First-principles data

Compound & Space group & Case & experiment & Method & Atomic volume [Å³ per atom] \\
\hline
Cd2SSe & P3m1 & - & - & DFT (PBEsol) & 26 \\
Ge2CO6 & C2 & -1.6% biaxial strain in the (001) plane & - & SevenNet-l3i5+D3(BJ) (machine-learned potential) & 11 \\
Li2SrSnS4 & I-42m & at 2 GPa & Li2SrSnS4 (I-42m) at ambient pressure: volume = 21.94 Å³/atom (296 K, diffraction) & PET-OMat-S (machine-learned potential) & 22 \\
lead tin germanide PbSn$_{3}$Ge$_{4}$ & Amm2 & - & - & GFN1-xTB (tight binding) & 29 \\